As measured, GaSb (F-43m) has a highest zone-centre phonon of 226 cm⁻¹ (by Raman scattering, on a bulk sample). At the HSE06 level, gallium(III) antimonide (GaSb) (remark: without LO-TO splitting) shows a maximum zone-center phonon frequency (no LO-TO splitting) of 226 cm^-1.
In experiments on NbC (Fm-3m), the zone-centre TO phonon is 17 THz, or 567 cm⁻¹ (zone-centre optical mode, TO and LO not distinguished). At the PBE level, rock-salt NbC (Fm-3m) (remark: without LO-TO splitting) shows a maximum zone-center phonon frequency (no LO-TO splitting) of 517 cm^-1.